Simulation summary

Formula, Space group, System, expt., Theory, Remark, Result
Ni2InSb, Immm, at 8 GPa, -, RPBE, -, volume 15.7 Å³/atom
tetragonal MgZnO2, No. 115, -1% biaxial strain in the (001) plane, -, SevenNet-l3i5+D3(BJ) (machine-learned potential), -, "energy relative to the unstrained cell 0.694 meV/atom; mean in-plane stress, positive in tension -0.937 GPa"
monoclinic LiCoF4, No. 14, +1% uniaxial strain along [100], -, RPBE, not the ground state, magnetic moment 0.67 μB/atom
trigonal TaW2MoSe8, No. 156, -3.6% biaxial strain in the (0001) plane, -, GFN1-xTB (tight binding), -, "density of states within about 0.4 eV of the Fermi level 0.321 states/eV per atom; energy relative to the unstrained cell 28.68 meV/atom; mean in-plane stress, positive in tension -6.804 GPa"
Co3Pd, C2/m, +0.75% biaxial strain in the (001) plane, -, optB88-vdW, -, density of states within about 0.2 eV of the Fermi level 1.001 states/eV per atom; spin polarisation near the Fermi level -73.51 %; largest spin moment on one atom 1.706 μB
orthorhombic ZrNb3O8, No. 47, -, -, MACE-MPA-0 (machine-learned potential), -, bulk modulus 214 GPa
trigonal In2HfTiSi2, No. 164, -, -, SevenNet-0 (machine-learned potential), -, formation energy -0.01 eV/atom
rock salt barium monoselenide, -, at 1.5 GPa, "BaSe (NaCl structure, Fm-3m) at ambient pressure: smallest direct gap = 3.66 eV (2 K, at X)", HSE06@PBE, -, calculated smallest direct gap 2.990 eV
tetragonal Hf2TiSiO8, No. 119, -, -, r2SCAN meta-GGA, -, electron effective mass 1.71 m_e
theta-CuGa2, -, +1.5% biaxial strain in the (001) plane, -, DFT-LDA, without LO-TO splitting, highest zone-center phonon 252 cm-1
monoclinic LaScSi2O7, No. 5, -, -, SevenNet-l3i5 (machine-learned potential), -, bulk modulus 132 GPa
hexagonal TiO2 (titanium(IV) oxide), No. 180, -, "TiO2 (P42/mnm): volume = 10.39 Å³/atom (300 K, diffraction)", DFT (PBEsol), -, volume 19.7 Å³/atom